HSE06 hybrid DFT gives layered perovskite Sr2Nb2O7 (space group #36) a theoretical direct band gap of 4.41 eV, a crystallographic density Dx of 5.15 g/cc and an energy relative to competing phases of -18 meV per atom. Experiment gives it a band gap of 4.1 eV ((110) layered perovskite) and a density of 5.206 g/cm³ (from XRD lattice parameters).
r2SCAN+rVV10 gives tetragonal Rb2ZnSnTe4 (space group #121) a bulk modulus of 21 GPa.
r2SCAN with the gap of HSE06, with independent particles predicts that tetragonal Sr2YTaO6 (space group #87) has a maximum principal long-wavelength index of refraction of 1.97 and an oscillator energy in the single-oscillator model of refractive index dispersion of 9.8 eV.
r2SCAN+rVV10 gives spinel MgSc2Se4 a r2SCAN phonon thermal conductivity in the a direction at 300 K from Boltzmann transport theory of 7.11 W/(m·K), a κL along b at 300 K (r2SCAN, phonon BTE) of 7.11 W/(m·K), a c-axis phonon thermal conductivity κph at T = 300 K (Boltzmann transport equation, r²SCAN meta-GGA) of 7.11 W/(m·K), a phonon mean-free-path at a normalised accumulated thermal conductivity of 0.5 at 300 K (Peierls–Boltzmann equation, r²SCAN) of 121.4 nm, an average lattice thermal conductivity κL at 300 K without isotope scattering (Boltzmann transport equation, r2SCAN) of 7.24 W/(m·K) and a r2SCAN BTE 4ph share of heat-carrying phonon scattering at T = 300 K of 8.0 %.
r2SCAN meta-GGA gives orthorhombic InNb2S4 (space group #44) a ħω_p,a of 2.59 eV, an ωp,b of 0.32 eV and a plasma frequency for light polarized along c of 2.88 eV.
r2SCAN+rVV10 gives trigonal Mg3Bi2 a magnetic moment of 0.00 Bohr magnetons per atom.
phonons at Γ and the response to a field (r2SCAN+rVV10) predicts that monoclinic Cs2Sb4S7 (space group #15) has an AMSET input static dielectric constant ε0 of 22.6 and an effective polar phonon energy of 20 meV.
Meep, on r2SCAN predicts that tetragonal Ca2FeAlPO3 (space group #129) has a contrast of the reticle's dense line/space pattern of 100 % and a mask ΔBF between two pitches of 14.1 nm.
r2SCAN+rVV10 predicts that chalcopyrite ZnSnP2 has a r2SCAN phonon thermal conductivity in the a direction at 300 K from Boltzmann transport theory of 39.99 W/(m·K), a κL along b at 300 K (r2SCAN, phonon BTE) of 39.99 W/(m·K), a c-axis phonon thermal conductivity κph at T = 300 K (Boltzmann transport equation, r²SCAN meta-GGA) of 41.13 W/(m·K), a phonon mean-free-path at a normalised accumulated thermal conductivity of 0.5 at 300 K (Peierls–Boltzmann equation, r²SCAN) of 440.4 nm, an average lattice thermal conductivity κL at 300 K without isotope scattering (Boltzmann transport equation, r2SCAN) of 46.51 W/(m·K) and a r2SCAN BTE 4ph share of heat-carrying phonon scattering at T = 300 K of 16.0 %. When it is measured, the thermal conductivity is 4.2 W/(m K) (polycrystal, 300 K, flash thermal diffusivity).
r2SCAN meta-GGA gives BaCrF7 (space group P21/c) (remark: the magnetic order is undecided) a largest local moment of 1.25 μ_B, a magnetisation μ0M of 0.00 T and an energy advantage of parallel spin alignment over the best alternative arrangement of -1 meV per magnetic atom.
r2SCAN meta-GGA predicts that L12 TiAl3 has a λ⟨ω²⟩ of 323 meV² and a logarithmic moment ω_log of the Eliashberg spectral function at the r2SCAN level, after any spin-orbit correction of 28.7 meV.
r2SCAN+U predicts that the (011) surface of monoclinic Na2MnGeO4 (space group #7) (remark: may be polar) has a surface energy σ of 0.80 J/m².
QSGW gives kesterite Ag2ZnGeS4 a minimum direct band gap (QSGW) of 2.91 eV. Measurements on Ag2ZnGeS4 (tetragonal, I-42m) find a band gap of 2.5 eV.
HSE06 hybrid DFT predicts that monoclinic InAsTe3 (space group #12) has an E_form of -0.12 eV per atom.
r2SCAN+rVV10, with HSE06's ε∞ gives cubic Mg3MnSe4 (space group #215) a static εr of 6.9.
r2SCAN+U gives trigonal GdTiSbO6 (space group #149) a crystallographic density Dx of 6.09 g/cc and an energy relative to competing phases of 14 meV per atom.
the bands' velocities (r2SCAN, with PBEsol's spin-orbit correction) gives monoclinic SbTe5 (space group #10) a plasma frequency ωp (r²SCAN, with any spin-orbit correction) of 2.40 eV.
HSEsol gives orthorhombic Mg2HgSe3 (space group #36) an ion-clamped dielectric constant of 5.37, a frequency of the lowest Γ-point optical mode of 33 cm⁻¹ and a highest zone-centre phonon wavenumber with the longitudinal-optical (LO) correction of 325 cm⁻¹.
Boltzmann equation in r2SCAN+U, with Ti's mass set to 157.2 predicts that ferropseudobrookite (FeTi2O5) (temperature: 300, mass of: Ti, mass: 157.2) (remark: without scattering by spins) has a directionally averaged κL at 300 K from the r2SCAN+U phonon BTE with one element's mass altered of 6.89 W/(m·K), a largest principal value of the r2SCAN+U BTE lattice thermal conductivity tensor at 300 K after mass substitution on one element of 8.21 W/(m·K), a smallest principal value of the lattice thermal conductivity tensor at 300 K from the Boltzmann transport equation with r²SCAN+U and a modified mass for one element of 5.95 W/(m·K), a lattice thermal conductivity anisotropy ratio κ_max/κ_min at 300 K (BTE, r2SCAN+U, one element's mass changed) of 1.38, an average isotopically pure lattice thermal conductivity at 300 K (BTE, r2SCAN+U, atomic mass of one element modified) of 6.93 W/(m·K) and a r²SCAN+U phonon BTE thermal conductivity in the a direction at 300 K with a modified mass for one atomic species of 8.21 W/(m·K).
r2SCAN meta-GGA gives tetragonal ordered Hf0.5Zr0.5C (space group #123) an intrinsic resistivity at 300 K of 16.5 uOhm cm.
Boltzmann equation in r2SCAN gives rhombohedral CuGeAsSe (space group #160) an off-diagonal share of the lattice thermal conductivity at 300 K from r2SCAN Boltzmann transport of 1.00 % and a mode-averaged phonon linewidth normalized by frequency at 300 K with the r2SCAN meta-GGA of 1.5 %.
r2SCAN meta-GGA predicts that tetragonal Fe5AlSi4 (space group #123) has a crystallographic density Dx of 6.72 g/cc, an energy relative to competing phases of 18 meV per atom, a cohesive energy of 4.84 eV per atom and an electronic density of states at the Fermi level N(EF) of 0.20 per eV per atom.
r2SCAN meta-GGA predicts that the (001) surface of tetragonal TaMn2Pd9 (space group #123) has a surface energy σ of 1.60 J/m².
r2SCAN meta-GGA predicts that Cu2ZnSiSe3S (space group Cm) has a crystallographic density Dx of 5.02 g/cc, an energy relative to competing phases of 10 meV per atom and a cohesive energy of 3.59 eV per atom.